Simulation summary

tetragonal Mn2TiGa (P4/mmm, no. 123)
functional: r2SCAN
N(EF): 0.41 per eV per atom

triclinic C14H10BrMnN2O3S (P-1, no. 2)
functional: r2SCAN+rVV10
volume: 11.4 A^3/atom

triclinic (C10H10N2)(C4O4) (P-1, no. 2)
functional: r2SCAN+rVV10
volume: 9.1 A^3/atom
experiment: volume 9.64 Å³/atom (180 K, diffraction)

tetragonal Ba2CaS2I2 (I4/mmm, no. 139)
functional: r2SCAN+rVV10 shifted to the HSE06 gap
n(E ⊥ c) at 589 nm: 2.14
refractive index along the c axis at 589 nm: 2.15

Li4Nb3V3Sb2O16 (Cm)
functional: r2SCAN+U
mean Bader effective charge QB of Li: 0.91 e
mean Bader effective charge QB of Nb: 2.61 e
mean Bader effective charge QB of V: 1.82 e
mean Bader effective charge QB of Sb: 2.00 e
mean Bader effective charge QB of O: -1.31 e

orthorhombic La2RhIrAl4 (Amm2, no. 38)
functional: r2SCAN
elastic stiffness C11: 128 GPa
elastic stiffness C12: 81.8 GPa
elastic stiffness C13: 58.4 GPa
elastic stiffness C22: 175 GPa
elastic stiffness C23: 61.5 GPa
elastic stiffness C33: 86.9 GPa

Ba3Pt2Sb4 (C2/m)
functional: r2SCAN+rVV10
average volume of barium atoms by Bader partitioning: 27.9 Å3
average volume of platinum atoms by Bader partitioning: 30.8 Å3
average volume of antimony atoms by Bader partitioning: 33.6 Å3

Ca6PdAg5 (Cmmm)
functional: r2SCAN
remark: metallic, and in good metals electrons carry most of the heat
bulk-to-shear modulus ratio: 2.48
vl: 3.61 km/s
S-wave velocity VS: 1.85 km/s
average acoustic velocity: 2.07 km/s
θ_Debye: 212 K
κph,min: 0.48 W m-1 K-1

tetragonal SrHI (strontium hydride iodide) (P4/nmm, no. 129)
functional: r2SCAN+rVV10
magnitude of the H quadrupole coupling constant: 0.0036 MHz
highest ν_NQR(H): 0.0027 MHz
main component Vzz of the EFG tensor at I: -2.45 ×10²¹ V/m²
(Vxx − Vyy)/Vzz at the I site: 0.00
magnitude of the I quadrupole coupling constant: 40.8 MHz
highest ν_NQR(I): 12.2 MHz

cubic MgTaRu2 (Fm-3m, no. 225)
functional: r2SCAN
Fermi-level DOS projected onto Ta 5d orbitals (per eV per Ta atom): 0.56
Fermi-level DOS projected onto Ru 4d orbitals (per eV per Ru atom): 0.77

hexagonal Sc3Cu3Ge2Si (P-62m, no. 189)
functional: r2SCAN
shortest Cu–Si distance: 2.49 Å
shortest Cu–Ge distance: 2.53 Å
shortest Sc–Ge distance: 2.75 Å

orthorhombic Ta3CoRu2 (Cmmm, no. 65)
functional: r2SCAN
main component Vzz of the EFG tensor at Co: 1.11 ×10²¹ V/m²
(Vxx − Vyy)/Vzz at the Co site: 0.02
magnitude of the Co quadrupole coupling constant: 11.3 MHz
highest ν_NQR(Co): 2.42 MHz